{"compound": "MoS2", "system": "sheet", "method": "HSE06", "computed bandgap energy [eV]": 2.31}
{"compound": "ilmenite-type KO3Sb", "method": "HSE06@PBE", "computed bandgap energy [eV]": 4.51}
{"compound": "InN4Ti3", "space_group": "Pm-3m, no. 221", "method": "rSCAN", "remark": "doubtful: it includes the strain energy of another functional's geometry", "ΔH_f [eV/atom]": -1.22}
{"compound": "O8Si3Sn", "space_group": "P3m1, no. 156", "method": "r2SCAN", "remark": "doubtful: it includes the strain energy of another functional's geometry", "ΔH_f [eV/atom]": -2.56}
{"compound": "MoTiS4", "space_group": "P-3m1", "system": "+3% biaxial strain in the (0001) plane, other dimensions held", "method": "PBE+D3(BJ)", "remark": "doubtful: the average over energy may be far from the value at the Fermi level itself, and can even change the other way", "density of states within about 0.4 eV of the Fermi energy [states/eV per atom]": 0.236}
{"compound": "MoTe2", "system": "freestanding sheet", "method": "HSE06", "computed smallest valence-to-conduction band gap at the same k-point [eV]": 1.684}
{"compound": "CoHf2Ni3Si4", "space_group": "C222, no. 21", "method": "PBE", "a-axis lattice constant [Å]": 5.292, "unit-cell edge length b [Å]": 9.702, "cell length c [Å]": 5.290, "ρ [g/cc]": 8.611, "average nearest-neighbor distance ⟨d_NN⟩ [Å]": 2.381, "shortest bond length from Ni to its first coordination sphere [Å]": 2.261}
{"compound": "chalcopyrite AlCuS2", "system": "+3% [100] uniaxial strain", "method": "PBE", "computed smallest valence-to-conduction band gap at the same k-point [eV]": 1.569, "expt.": "unstrained AlCuS2 (chalcopyrite, I-42d): band gap 3.5 eV (298 K)"}
{"compound": "Li6CS", "space_group": "P-6m2", "system": "-1.5% biaxial strain in the (0001) plane", "method": "PBEsol", "remark": "doubtful", "atomic volume [Å3/atom]": 11.9}
{"compound": "ilmenite-type LiO3Ta", "method": "PBE0@PBE", "computed bandgap energy [eV]": 6.93, "expt.": "LiO3Ta (R3c): band gap 4.71 eV (UV absorption edge)"}
{"compound": "CaO6Ru2Sr", "space_group": "Imm2, no. 44", "system": "-0.75% [100] uniaxial strain", "method": "PBEsol", "magnetic moment [μB/atom]": 0.36}
{"compound": "Al3GaIn4O12", "space_group": "R3, no. 146", "method": "PBEsol", "computed smallest valence-to-conduction band gap at the same k-point [eV]": 2.073}
{"compound": "MnCo", "space_group": "P4/mmm", "method": "LDA (VWN)", "magnetic moment [μB/atom]": 0.23}
{"compound": "In2N6Sc3Y", "space_group": "C2/m, no. 12", "method": "PBEsol", "computed bandgap energy [eV]": 0.61}
{"compound": "NbO5Ta", "space_group": "I4mm, no. 107", "method": "SevenNet-0 (machine-learned potential)", "atomic volume [Å3/atom]": 19.5}
{"compound": "Ag5CdGe2", "space_group": "Pmm2, no. 25", "method": "PET-OMAD-S (machine-learned potential)", "atomic volume [Å3/atom]": 17.3}
{"compound": "CaO6SrZr2", "space_group": "Cmmm, no. 65", "method": "PBE", "ΔH_f [eV/atom]": -3.24}
{"compound": "AlGaN2", "space_group": "P3m1, no. 156", "system": "+1.5% [1-100] uniaxial strain", "method": "GW (G0W0@PBE)", "computed bandgap energy [eV]": 3.99}
{"compound": "Mg2STe", "space_group": "P3m1, no. 156", "method": "HSE06", "computed bandgap energy [eV]": 2.32}
{"compound": "HfN3Nb2", "space_group": "P2/m, no. 10", "system": "at 15 gigapascals", "method": "PBE", "density of states within about 0.4 eV of the Fermi energy [states/eV per atom]": 0.391}
{"compound": "cubic perovskite O3RuSr", "method": "CHGNet 0.3.0 (machine-learned potential)", "atomic volume [Å3/atom]": 12.6, "expt.": "O3RuSr (Pnma): volume 12.08 Å³/atom (diffraction)"}
{"compound": "Ni2Sn", "space_group": "P63/mmc, no. 194", "system": "at 10 gigapascals", "method": "LDA", "density of states within about 0.2 eV of the Fermi energy [states/eV per atom]": 0.561}
{"compound": "CLi", "space_group": "Immm, no. 71", "system": "(100) plane strained biaxially by -2.25%", "method": "LDA", "conduction-band effective mass [mₑ]": 0.54}
{"compound": "fluorite CdF2", "space_group": "Fm-3m, no. 225", "system": "(001) plane strained biaxially by -3.6%", "method": "PBEsol+D3(BJ)", "remark": "without LO-TO splitting", "top zone-centre optical mode [cm^-1]": 364, "expt.": "unstrained CdF2 (Fm-3m): highest zone-centre phonon 315 cm⁻¹ (300 K, Raman scattering)"}